Computed values

| Crystal | Symmetry | System | Theory | Bulk modulus [GPa] | experimental value |
|---|---|---|---|---|---|
| LiPd2Sb | Fm-3m | - | GGA-PBEsol | 124 | - |
| B2 AuZn | Pm-3m | - | GGA-PBE | 125 | bulk modulus = 131.5 GPa (single crystal, from measured elastic constants) |
| Pb2SnTiO6 | P4mm | - | GGA-PBE | 71 | - |
| CuInHfTiO₆ | R3, rhombohedral | - | SevenNet-l3i5 (machine-learned potential) | 127 | - |
| Pd3Hg | Pm-3m | - | r²SCAN+rVV10 | 167 | - |
| TiSiO₄ (titanium orthosilicate) | Cmmm, orthorhombic | - | GGA-PBE | 236 | - |
| ScInGaN₃ | Imm2, orthorhombic | - | PET-OMat-S (machine-learned potential) | 137 | - |
| ordered Ta₀.₇₅Nb₀.₂₅Al | I4/mmm, tetragonal | - | SevenNet-l3i5 (machine-learned potential) | 162 | - |
| ordered Hg₀.₂₅Zn₀.₇₅Se | Cm, monoclinic | - | Stillinger-Weber (force field) | 67 | - |
| SrMg₂Bi₂ | P3̄m1, trigonal | at the lattice parameters of CaMg₂Bi₂ | r²SCAN | 48 | - |
| TaNbC | P3̄m1, trigonal | - | PET-OMat-S (machine-learned potential) | 220 | - |
| Ag₂CdPb | Pmm2, orthorhombic | - | SevenNet-l3i5 (machine-learned potential) | 53 | - |
| Ir (iridium) | - | - | optB88-vdW | 342 | bulk modulus = 371 GPa (polycrystal, 298 K) |
| ordered In₀.₅Sc₀.₅N | P3m1, trigonal | - | GGA-PBEsol | 139 | - |
| SrCa₂F₆ | P3̄m1, trigonal | - | GGA-PBE | 71 | - |
| HgZnTe2 | P-4m2 | - | PET-OMat-S (machine-learned potential) | 37 | - |